Simulation summary

zinc carbodiimide (ZnCN2) (space group R-3m) by rSCAN => calculated VBM–CBM gap 2.49 eV [experiment: ZnCN2 (I-42d): band gap 4.32 eV (indirect gap)]